Calculated properties

Crystal, Space group, Case, measured, Functional, Remark, Result
IrMn2Si, F-43m, -, -, PBEsol, -, lattice constant a 5.762 Å
Au3Cu5Sn8, P3m1, -, -, r²SCAN, -, lattice constant a 4.224 Å; lattice constant c 20.90 Å
Bi4SiTe7, P-3m1, "substitutional lead on the bismuth site (Pb_Bi) (site 2 of 2), doped with 6.25% lead", -, r2SCAN+rVV10, -, lattice constant a 4.327 Å; lattice constant c 24.30 Å; mean distance from the doped site to its 6 nearest neighbours 3.186 Å; change in volume per atom -0.812 %
Cs2PdHgCl6, I4/mmm, "Ba substituting for Cs, 1 in 6", -, r²SCAN, -, lattice constant a 7.402 Å; lattice constant c 10.79 Å; change in volume per atom -2.098 %
FHK2, P4/mmm, "substitutional barium on the potassium site (Ba_K) (next to 4 F and 2 H), 1/16 substitution", -, r²SCAN, -, lattice constant a 3.887 Å; lattice constant c 5.459 Å; mean distance from the doped site to its 6 nearest neighbours 2.708 Å; change in volume per atom 2.302 %
CaAgCu4, F-43m, "Na substituting for Ca, 1 in 4", -, r²SCAN, -, lattice constant a 7.076 Å; mean distance from the doped site to its 16 nearest neighbours 2.940 Å; change in volume per atom -1.407 %
Ti4Pt3, R-3, -, -, r²SCAN, -, lattice constant a 12.03 Å; lattice constant c 5.310 Å
Zr5GeSb3, P63/mcm, "Al substituting for Ge, 1 in 4", -, r²SCAN, -, lattice constant a 8.677 Å; lattice constant c 5.851 Å; mean distance from the doped site to its 8 nearest neighbours 2.783 Å; change in volume per atom -0.007 %
B2Ga2O7Sr, R32, "substitutional germanium on the gallium site (Ge_Ga), doped with 12.5% germanium", -, r²SCAN, -, lattice constant a 4.936 Å; lattice constant c 25.10 Å; mean distance from the doped site to its 4 nearest neighbours 1.892 Å; change in volume per atom 0.477 %
In2O6VZn, P1, "substitutional selenium on the oxygen site (Se_O) (site 3 of 6), 1/18 substitution", -, HSE06, -, lattice constant a 5.258 Å; lattice constant b 5.400 Å; lattice constant c 5.877 Å; mean distance from the doped site to its 4 nearest neighbours 2.498 Å; change in volume per atom 8.007 %
Ba4Nb2O9, P63/m, "substitutional tin on the niobium site (Sn_Nb), 1/4 substitution", -, r²SCAN, -, lattice constant a 6.103 Å; lattice constant c 16.63 Å; mean distance from the doped site to its 3 nearest neighbours 2.009 Å; change in volume per atom 0.953 %
Ag3Al5, P3m1, "substitutional zinc on the aluminum site (Zn_Al) (site 6 of 10), doped with 3.33% zinc", -, r²SCAN, "doubtful: differences from other cells or methods may come from unequal k-meshes, smearings or other settings", lattice constant a 2.893 Å; lattice constant c 36.16 Å; mean distance from the doped site to its 12 nearest neighbours 2.852 Å; change in volume per atom -0.206 %
Ag2Cd4ClS7Tl2, Cm, short dopant–dopant distance, -, r²SCAN, -, lattice constant a 25.15 Å; lattice constant b 8.379 Å; lattice constant c 8.474 Å; shortest distance between the two Cl atoms 3.309 Å
HfZrCS, R3m, -, -, r²SCAN, -, lattice constant a 3.388 Å; lattice constant c 18.33 Å; density 8.583 g/cm³; mean distance to the nearest neighbour 2.385 Å; shortest distance between two atoms 2.250 Å
tetragonal zircon BiO4V, -, "substitutional gadolinium on the bismuth site (Gd_Bi), 1/6 substitution", -, PBEsol, -, lattice constant a 7.285 Å; lattice constant c 6.386 Å; mean distance from the doped site to its 8 nearest neighbours 2.401 Å; change in volume per atom -0.802 %
AlIn6Mg5, Immm, -, -, r²SCAN, -, lattice constant a 4.536 Å; lattice constant b 8.725 Å; lattice constant c 13.61 Å
AgAsSe2, R-3m, -, "a = 3.915, c = 20.376 Å (diffraction)", r²SCAN, -, lattice constant a 3.893 Å; lattice constant c 19.60 Å; density 6.600 g/cm³; mean distance to the nearest neighbour 2.753 Å; mean distance from As to its 6 nearest neighbours 2.728 Å
Cd5Se3Te4Zn2, P1, "substitutional magnesium on the cadmium site (Mg_Cd) (site 5 of 5), 1/10 substitution", -, r²SCAN, -, lattice constant a 4.400 Å; lattice constant b 9.846 Å; lattice constant c 10.82 Å; mean distance from the doped site to its 4 nearest neighbours 2.683 Å; change in volume per atom -0.457 %
Ni3GeS2Se2, C2, -, -, r²SCAN, -, lattice constant a 11.77 Å; lattice constant b 5.221 Å; lattice constant c 5.238 Å
zincblende MgSe, F-43m, "substitutional erbium on the magnesium site (Er_Mg), 1/27 substitution", -, PBEsol, -, lattice constant a 5.963 Å; mean distance from the doped site to its 4 nearest neighbours 2.757 Å; change in volume per atom 1.284 %
Rb2SnZn2Te4, P-1, -, -, PBEsol, -, lattice constant a 4.443 Å; lattice constant b 8.542 Å; lattice constant c 8.610 Å
MnO6Sc2Ti, R3, "substitutional bismuth on the titanium site (Bi_Ti), 1/4 substitution", -, r²SCAN, -, lattice constant a 5.302 Å; lattice constant c 14.23 Å; mean distance from the doped site to its 6 nearest neighbours 2.311 Å; change in volume per atom 2.780 %
HfPd4In3, I4/mmm, -, -, r²SCAN, -, lattice constant a 4.656 Å; lattice constant c 12.93 Å
HgP2Sr2, Cmc21, "substitutional sodium on the strontium site (Na_Sr) (5-fold site), doped with 5% sodium", -, r²SCAN, -, lattice constant a 4.331 Å; lattice constant b 16.64 Å; lattice constant c 7.485 Å; mean distance from the doped site to its 5 nearest neighbours 3.133 Å; change in volume per atom -0.180 %